## monoclinic Bi5InHg2 (space group Cm, #8)
r2SCAN+rVV10 results
B_0: 38 GPa

## tetragonal BiHg2Ca (space group I4/mmm, #139)
r2SCAN results
B_0: 43 GPa

## cubic ordered Mg0.25Zn0.75Te (space group P-43m, #215)
r2SCAN results
B_0: 46 GPa

## hexagonal MoP
r2SCAN results
B_0: 230 GPa
lab value: bulk modulus 213 GPa (WC-type hexagonal, powder, 300 K, high-pressure synchrotron XRD)

## tetragonal MnSmSbO (space group P4/nmm, #129)
r2SCAN results
B_0: 69 GPa

## monoclinic Pb4Pr2Ca3 (space group P21/c, #14)
r2SCAN results
B_0: 44 GPa

## tetragonal Co2Fe (space group P4/mmm, #123)
r2SCAN results
B_0: 200 GPa

## Ta2Ge (space group Pnma)
r2SCAN results
B_0: 210 GPa

## trigonal Cr2C (space group P-31m, #162)
r2SCAN results
B_0: 158 GPa

## hexagonal InSc2S (space group P63/mmc, #194)
r2SCAN results
B_0: 81 GPa

## Er2CuSe (space group Cmcm)
r2SCAN results
B_0: 83 GPa

## cubic Co4Cu3BiO12 (space group Im-3, #204)
r2SCAN+U+rVV10 results
B_0: 221 GPa

## orthorhombic Au3Ag5 (space group Cmmm, #65)
r2SCAN results
B_0: 120 GPa

## trigonal ZnMg2As2 (space group P3m1, #156)
r2SCAN results
B_0: 63 GPa

## orthorhombic In3Y2 (space group Fdd2, #43)
r2SCAN results
B_0: 65 GPa

## orthorhombic TaYN2 (space group Pnma, #62)
r2SCAN results
B_0: 230 GPa

## AcHg2 (space group P6/mmm)
r2SCAN results
B_0: 55 GPa

## LuGaO3 (space group P63cm)
r2SCAN results
B_0: 185 GPa

## monoclinic BiP5 (space group P21, #4)
r2SCAN results
B_0: 36 GPa

## orthorhombic InBiS2 (space group Pmc21, #26)
r2SCAN+rVV10 results
B_0: 35 GPa

## triclinic TcMo2Se3I (space group P-1, #2)
r2SCAN+rVV10 results
B_0: 57 GPa

## Sr2Sc2O5 (space group Pbam)
r2SCAN results
B_0: 105 GPa

## orthorhombic In4YLi3 (space group Fmm2, #42)
r2SCAN results
B_0: 42 GPa

## tetragonal In6HgCs (space group P4/mmm, #123)
r2SCAN results
B_0: 31 GPa

## tetragonal Ag2CaRbTe4 (space group I4mm, #107)
r2SCAN results
B_0: 32 GPa

## monoclinic InSbO4 (space group P21/c, #14)
r2SCAN results
B_0: 190 GPa

## monoclinic ScSbS3 (space group P21/m, #11)
r2SCAN+D4 results
B_0: 34 GPa

## orthorhombic Co3FeGe (space group Cmcm, #63)
r2SCAN results
B_0: 189 GPa

## Bi3O2S3 (space group C2/m)
r2SCAN results
B_0: 61 GPa

## tetragonal ZnPrSbO (space group P4/nmm, #129)
r2SCAN results
B_0: 68 GPa

## orthorhombic Nb3CaO6 (space group Immm, #71)
r2SCAN results
B_0: 184 GPa

## As4S5 (space group P21)
r2SCAN+rVV10 results
B_0: 11 GPa